Computed values

| Crystal | Symmetry | System | experiment | Theory | Result |
|---|---|---|---|---|---|
| ReWSe₄ | - | atomically thin sheet | - | r2SCAN meta-GGA | work function φ 4.87 eV |
| ordered Cd₀.₅Zn₀.₅Te | R3m | - | - | MACE-MPA-0 (machine-learned potential) | average volume per atom 33.2 A^3/atom |
| RuO2 | P42/mnm | -2.4% biaxial strain in the (001) plane | - | DFT (PBEsol) | DOS near EF (about ±0.2 eV) 0.516 states/eV per atom; average in-plane stress (σxx + σyy)/2 (tensile > 0) -11.29 GPa |
| ferroelectric orthorhombic ZrO₂ | - | -1% biaxial strain in the (001) plane | unstrained ZrO2 (Pca21): volume = 11.28 Å³/atom (diffraction) | DFT (PBEsol) | average volume per atom 11.1 A^3/atom |
| Zn₂CdTe₃ | C222₁ | +2.25% biaxial strain in the (100) plane | - | DFT (PBE) | average volume per atom 32.2 A^3/atom |
| ordered Mg₀.₂₅Cd₀.₂₅Zn₀.₅O | Pm | +1.5% shear strain between [100] and [010] | - | r²SCAN+D3(BJ) | harmonic average of the effective mass of holes over crystal directions 0.724 m_0 |
| Ti₂LaCsSe₆ | P6̄m2 | - | - | DFT (PBEsol) | lattice parameter along the a axis 6.889 Å; cell length c 5.830 Å; mass per unit volume 5.832 g/cm3; average nearest-neighbor distance ⟨dNN⟩ 2.715 Å |
| TaSnSe4 | P-3m1 | - | - | DFT (PBE) | DOS near EF (about ±0.2 eV) 0.340 states/eV per atom |